Q: What does r2SCAN give for cubic PdRhIn2 (space group Fm-3m)?
A: The bulk modulus is 152 GPa.

Q: What does PBEsol give for cubic ZrAuZn2 (space group Fm-3m)?
A: The elastic Debye temperature is 261.5 K.

Task: estimate the PBEsol result for PdAgO2 (space group Pmmm) (-1% biaxial strain in the (001) plane).
Answer: calculated band gap 0.00 eV

Task: estimate the r²SCAN+D3(BJ) result for monoclinic BiAsSe (space group C2/m) (at 0.5 GPa).
Answer: lattice constant a 5.726 Å, lattice constant b 5.650 Å, lattice constant c 10.06 Å, density 7.407 g/cm³, mean distance to the nearest neighbour 2.675 Å and shortest distance from As to its first shell of neighbours 2.452 Å

Task: estimate the r2SCAN result for orthorhombic iridium monoboride (space group Cmcm) (on the lattice of NiB).
Answer: resistivity at 300 K 18.4 μΩ cm

Task: estimate the PBEsol result for hexagonal vanadium nitride (space group P-62m).
Answer: volume 9.0 Å³ per atom
When VN (Fm-3m) is measured, the volume is 8.82 Å³/atom (293 K, diffraction).

Q: What does PBEsol give for Ti5Nb (space group P-62m)?
A: The volume is 16.9 Å³ per atom.

Task: estimate the PBEsol result for cubic Sr3NF3 (space group Pm-3m).
Answer: hole mass (harmonic mean over directions) 0.518 m_e, shear modulus (Hill average) 41.95 GPa, Young's modulus (Hill average) 103.5 GPa, elastic constant C11 142.9 GPa and elastic constant C12 25.71 GPa

Q: What does vdW-DF give for trigonal HfV2Rh9 (space group P-3m1) (-0.8% biaxial strain in the (0001) plane)?
A: The density of states within about 0.4 eV of the Fermi level is 0.733 states/eV per atom.

Task: estimate the PET-OMat-S (machine-learned potential) result for Ta (space group Im-3m) (-1.2% uniaxial strain along [111]).
Answer: volume 18.2 Å³ per atom
Measurements on unstrained Ta (Im-3m) find a volume of 18.01 Å³/atom (diffraction).

Q: What does OFR2 give for tetragonal Au3InBi2 (space group I4/mmm)?
A: The energy of formation is -0.06 eV per atom.

Task: estimate the HSE06 result for orthorhombic CuAl (space group Cmme).
Answer: calculated band gap 0.00 eV
Measurements on CuAl (C2/m) find a band gap of 0 eV (metallic, no gap).

Task: estimate the HSE06 result for orthorhombic PtRhCu2 (space group Cmmm) (on the lattice of PtAgCu2).
Answer: net moment 0.38 μB per atom

Q: What does PBEsol give for Ba5Sb4 (space group Cmce)?
A: The energy of formation is -1.09 eV per atom.

Q: What does PET-OMAD-S+D3(BJ) (machine-learned potential) give for monoclinic CsNaK4I6 (space group C2/m)?
A: The shear modulus (Hill average) is 6.47 GPa, the Young's modulus (Hill average) is 16.81 GPa, the highest zone-centre vibration of the computed cell is 141.2 cm⁻¹, the energy of mixing from NaK2I3 and CsK2I3 in the P-3m1 structure is 11.98 meV/atom, the Poisson's ratio (Hill average) is 0.299 and the longitudinal speed of sound in a polycrystal is 2.462 km/s.

Q: What does r2SCAN give for rhombohedral Li3NbSeTe3 (space group R3m)?
A: The volume is 27.9 Å³ per atom.